Computed values

At the HSE06@PBE level, the (110) facet of SnS2 (stannic sulfide) (space group I-42d, tetragonal) (t_film = 10.9 Å) shows a calculated band gap of 2.55 eV. When bulk SnS2 (hexagonal, P-3m1) is measured, the band gap is 2.3 eV. At the DFT (PBEsol) level, Nb at the Ti position (Nb_Ti) in Heusler TiFe2Sn (space group Fm-3m, cubic) (12.5% Nb doping) shows a DOS near E_F (about ±0.4 eV) of 0.450 states/eV per atom. At the HSE06@PBE level, the (10-10) facet of 2H-gallium monoarsenide (t_film = 13.9 Å) shows a conduction band minimum below the vacuum level of 3.74 eV. Measurements on GaAs (zincblende, F-43m) find an electron affinity of 4.1 eV (300 K). At the PET-OMAD-S (machine-learned potential) level, the (100) facet of GaAl2P3 (space group I-4m2, tetragonal) (t_film = 5.8 Å) shows a surface energy σ of 1.02 J/m^2. According to HSE06@PBE, an ultrathin sheet of ZrNBr (zirconium nitride bromide) has a calculated widest band gap in the vicinity of the Fermi level of 3.145 eV and a calculated energy of the lowest unoccupied state relative to the highest occupied state of 3.145 eV. At the optB86b-vdW level, an ultrathin sheet of SbVSe4 (space group P2/m, monoclinic) (1-layer) shows a workfunction of 5.48 eV. According to DFT (PBEsol), Mn2VPO7 (space group Cm) has a mean atomic volume of 11.6 Å³ per atom. At the DFT (PBE) level, the (100) facet of Na2LiCo3O6 (space group C2/m, monoclinic) (t_film = 18.9 Å) shows a surface energy σ of 0.69 J/m^2. According to r2SCAN meta-GGA, Nb substituting for Hf in HfAl (space group P4/mmm) (12.5% Nb) has an a of 2.966 angstrom, a cell parameter along the c axis of 4.156 angstrom, an average distance from the impurity site to the 12 nearest atoms of 2.932 angstrom and a relative change in mean atomic volume of -1.304 %. At the r2SCAN meta-GGA level, substitutional potassium in Rb (space group Im-3m, cubic) (1 in every 32 substituted) shows a DOS near E_F (about ±0.4 eV) of 0.844 states/eV per atom. At the r2SCAN meta-GGA level, the (11-20) facet of hcp lutecium (t_film = 8.6 Å) shows a DOS near E_F (about ±0.2 eV) of 1.768 states/eV per atom. According to PBE+D3(BJ), an ultrathin sheet of GeP (germanium monophosphide) (space group C2/m, monoclinic) (2-layer stack) has an ionisation energy of 4.92 eV. At the DFT (PBEsol) level, the (100) facet of ZrGeTe (space group P4/nmm, tetragonal) (t_film = 5.8 Å) shows a workfunction of 4.38 eV. At the DFT (PBEsol) level, the (100) facet of TiSnO4 (space group I-4m2, tetragonal) (t_film = 3.8 Å) shows a surface energy σ of 0.67 J/m^2. At the PET-MAD-S 1.6+D3(BJ) (machine-learned potential) level, the (11-20) surface of GaAl3N4 (space group P3m1) (7.9 Å film) shows a surface energy σ of 2.59 J/m^2. At the MACE-MPA-0 (machine-learned potential) level, Hf5Zr2N7 (space group Immm, orthorhombic) shows a bulk modulus K of 270 GPa. According to PBE+D3, the (001) surface of TeO2 (space group P43212) (9.3 Å film) has an ionisation energy of 5.20 eV. According to DFT (PBEsol), HfTaTiRuO8 (space group P-1, triclinic) has a calculated band gap of 0.00 eV. At the MACE-MPA-0 (machine-learned potential) level, PtPdSi2 (space group P21/m, monoclinic) shows a polycrystalline shear modulus in the Voigt-Reuss-Hill approximation of 65.66 GPa, an aggregate Young's modulus Y (VRH) of 173.8 GPa and a Poisson's ratio (Hill) of 0.323. At the HSE06@PBE level, RbBSe3 (space group P21/c) shows a calculated band gap of 2.44 eV. According to r2SCAN meta-GGA, the (010) facet of NbWMo2 (space group Cmm2, orthorhombic) (t_film = 6.8 Å) has a DOS near E_F (about ±0.2 eV) of 0.916 states/eV per atom. According to DFT (PBE), ordered Sn0.2Ge0.8Te (space group Cm, monoclinic) (remark: doubtful: it includes the strain energy of another functional's geometry) has a formation enthalpy of -0.11 eV atom⁻¹. According to PET-OMat-S (machine-learned potential), the (11-20) facet of NbTaC (space group P3m1, trigonal) (t_film = 7.8 Å) has a surface energy σ of 3.08 J/m^2. At the DFT (PBEsol) level, α-quartz GeO2 (space group P3221) shows a static dielectric constant κ of 6.4. Experiment gives GeO2 (phase not stated) a static permittivity of 7.44 (in the basal plane, 298 K, infrared). At the WC level, Si2GeC (space group P-4m2, tetragonal) (remark: doubtful: it includes the strain energy of another functional's geometry) shows a mixing enthalpy with respect to F-43m SiGe and F-43m SiC of 401.4 meV per atom. According to PET-OMAD-S (machine-learned potential), Hg2AlIn3Se8 (space group C2) has a mean atomic volume of 27.3 Å³ per atom. According to LAK, In3Al2N2As3 (space group Cm, monoclinic) (remark: doubtful: it includes the strain energy of another functional's geometry) has a formation enthalpy of -0.37 eV atom⁻¹. According to DFT (PBE), ZrAs2 (zirconium diarsenide) (space group Pnma, orthorhombic) has a formation enthalpy of -0.86 eV atom⁻¹. At the DFT (PBEsol) level, W2Mo3 (space group C2/m) shows a mean atomic volume of 15.4 Å³ per atom. At the r2SCAN+rVV10 level, the (010) surface of GeSiN2O (space group Cm) (9.0 Å film) shows a conduction band minimum below the vacuum level of 4.39 eV. According to HSE06@PBE, the (110) surface of stishovite (SiO2) (space group P42/mnm) (14.8 Å film) has a calculated direct band gap of 5.903 eV. When bulk SiO2 (P42/mnm) is measured, the optical gap is 8.75 eV (single crystal, 290 K, optical absorption threshold). According to PBE+D3(BJ), ordered Hf0.5Ti0.5SSe (space group Cm, monoclinic) has an average layer spacing d_avg of 5.842 angstrom.